DFT results

| crystal | space group | system | theory | result | measured |
|---|---|---|---|---|---|
| RuIrCo | P3m1 | - | DFT-PBEsol | lattice constant a 2.642 Å; lattice constant c 6.326 Å; density 15.29 g/cm³; mean distance to the nearest neighbour 2.555 Å; shortest distance from Ru to its first shell of neighbours 2.536 Å; longest distance from Ru to its first shell of neighbours 2.681 Å | - |
| Ti3Ta5C4 | P3m1 | -1% (0001) biaxial strain | DFT-r2SCAN | lattice constant a 3.040 Å; lattice constant c 19.87 Å; density 11.45 g/cm³; mean distance to the nearest neighbour 2.283 Å; shortest distance from Ta to its first shell of neighbours 2.147 Å; longest distance from Ta to its first shell of neighbours 3.040 Å | - |
| CaZn4Cu | Cmmm | +0.75% (001) biaxial strain | DFT-PBEsol | lattice constant a 5.307 Å; lattice constant b 9.043 Å; lattice constant c 4.123 Å; density 6.129 g/cm³; mean distance to the nearest neighbour 2.620 Å; shortest distance from Ca to its first shell of neighbours 3.015 Å | - |
| DyNi2Ga3 | P6/mmm | - | DFT-PBE | lattice constant a 9.001 Å; lattice constant c 4.064 Å | - |
| In2NAs | R3m | -3% biaxial strain in the (11-20) plane | DFT-PBE | lattice constant a 3.869 Å; lattice constant c 19.42 Å; density 6.129 g/cm³; mean distance to the nearest neighbour 2.289 Å; shortest distance from N to its first shell of neighbours 2.161 Å; longest distance from N to its first shell of neighbours 2.348 Å | - |
| ordered W0.5Mo0.5S2 | P-6m2 | -1% (0001) biaxial strain | PBE+D3(BJ) | lattice constant a 3.120 Å; lattice constant c 12.14 Å; density 6.623 g/cm³; mean distance to the nearest neighbour 2.397 Å; shortest distance from Mo to its first shell of neighbours 2.393 Å; longest distance from Mo to its first shell of neighbours 2.393 Å | - |
| InAsO4 | P3_121 | +2.4% (0001) biaxial strain | DFT-PBEsol | lattice constant a 5.177 Å; lattice constant c 12.04 Å; density 4.524 g/cm³; mean distance to the nearest neighbour 1.773 Å; shortest distance from O to its first shell of neighbours 1.720 Å; longest distance from O to its first shell of neighbours 1.720 Å | - |
| NbMoN2 | P-6 | -0.5% uniaxial strain along [11-20] | DFT-PBEsol | lattice constant a 5.132 Å; lattice constant c 5.744 Å; density 8.279 g/cm³; mean distance to the nearest neighbour 2.039 Å; shortest distance from Nb to its first shell of neighbours 2.010 Å; longest distance from Nb to its first shell of neighbours 2.150 Å | - |
| LiCuS2 | Pnnm | -4.5% (010) biaxial strain | DFT-PBEsol | lattice constant a 5.580 Å; lattice constant b 6.828 Å; lattice constant c 3.207 Å; density 3.658 g/cm³; mean distance to the nearest neighbour 2.292 Å; shortest distance from S to its first shell of neighbours 2.202 Å | - |
| MnFeCo3Ni3 | P4mm | - | DFT-PBE | lattice constant a 3.554 Å; lattice constant c 7.136 Å; density 8.541 g/cm³; mean distance to the nearest neighbour 2.500 Å | - |
| ordered Hf0.6Zr0.4O2 | R-3m | +3% (10-10) biaxial strain | DFT-PBEsol | lattice constant a 3.509 Å; lattice constant c 44.95 Å; density 8.866 g/cm³; mean distance to the nearest neighbour 2.141 Å; shortest distance from O to its first shell of neighbours 2.135 Å; longest distance from O to its first shell of neighbours 2.258 Å | - |
| ordered MoSe1.75S0.25 | - | isolated sheet | DFT-PBEsol | lattice constant a 6.503 Å; mean distance to the nearest neighbour 2.473 Å; height between the outermost atoms 3.374 Å; shortest distance from Mo to its first shell of neighbours 2.390 Å; longest distance from Mo to its first shell of neighbours 2.521 Å | - |
| Fe3Al2B | P4_332 | - | DFT-PBE | lattice constant a 6.438 Å | - |
| Pt2AuAg | P2/m | -1.5% (001) biaxial strain | DFT-PBEsol | lattice constant a 4.761 Å; lattice constant b 2.743 Å; lattice constant c 5.012 Å; density 18.61 g/cm³; mean distance to the nearest neighbour 2.743 Å; shortest distance from Au to its first shell of neighbours 2.743 Å | - |
| ErNi6Sn6 | P6/mmm | - | DFT-PBE | lattice constant a 5.431 Å; lattice constant c 8.623 Å | - |
| Pd2Cu3 | P4/mmm | - | DFT (LDA) | lattice constant a 2.939 Å; lattice constant c 14.24 Å; density 10.90 g/cm³; mean distance to the nearest neighbour 2.508 Å | - |
| TaWC2 | P4/mmm | +2.4% (001) biaxial strain | DFT-PBEsol | lattice constant a 3.185 Å; lattice constant c 4.352 Å; density 14.62 g/cm³; mean distance to the nearest neighbour 2.176 Å; shortest distance from W to its first shell of neighbours 2.176 Å; longest distance from W to its first shell of neighbours 2.252 Å | - |
| ordered In0.5Ga0.5N | R3m | - | DFT-PBEsol | lattice constant a 3.350 Å; lattice constant c 16.55 Å; density 6.583 g/cm³; mean distance to the nearest neighbour 1.992 Å | - |
| GeSb2Se2Te2 | Imm2 | - | DFT-PBEsol | lattice constant a 5.746 Å; lattice constant b 5.941 Å; lattice constant c 11.77 Å; density 6.027 g/cm³; mean distance to the nearest neighbour 2.704 Å | - |
| HgSiN2 | I-42d | at 2.5 GPa | DFT-PBE | lattice constant a 4.862 Å; lattice constant c 8.353 Å; density 8.635 g/cm³; mean distance to the nearest neighbour 1.903 Å; mean distance from the Hg site to its 4 nearest neighbours 2.350 Å | - |
| LaFeO3 | R-3c | under an applied pressure of 4 GPa | DFT-PBEsol | lattice constant a 5.396 Å; lattice constant c 13.00 Å; density 7.379 g/cm³; mean distance to the nearest neighbour 2.021 Å; shortest distance from O to its first shell of neighbours 1.913 Å; longest distance from O to its first shell of neighbours 1.913 Å | LaFeO3 (orthorhombic perovskite, Pbnm setting, Pnma) at ambient pressure: density 6.656 g/cm³ (X-ray density) |
| RuIn3 | P42/mnm | -3% uniaxial strain along [001] | DFT-r2SCAN | lattice constant a 7.097 Å; lattice constant c 7.087 Å; density 8.290 g/cm³; mean distance to the nearest neighbour 2.671 Å; shortest distance from In to its first shell of neighbours 2.668 Å; longest distance from In to its first shell of neighbours 2.768 Å | unstrained RuIn3 (P42/mnm): a = 7.003, c = 7.247 Å (diffraction) |
| B4N3P | Cm | +1.5% (001) biaxial strain | DFT-PBEsol | lattice constant a 10.37 Å; lattice constant b 2.745 Å; lattice constant c 4.741 Å; density 3.244 g/cm³; mean distance to the nearest neighbour 1.640 Å; shortest distance from P to its first shell of neighbours 1.806 Å | - |
| RuPBr | P-6m2 | at 1 GPa | rVV10 | lattice constant a 3.448 Å; lattice constant c 12.08 Å; density 5.659 g/cm³; mean distance to the nearest neighbour 2.567 Å; shortest distance from Br to its first shell of neighbours 2.729 Å; longest distance from Br to its first shell of neighbours 2.729 Å | - |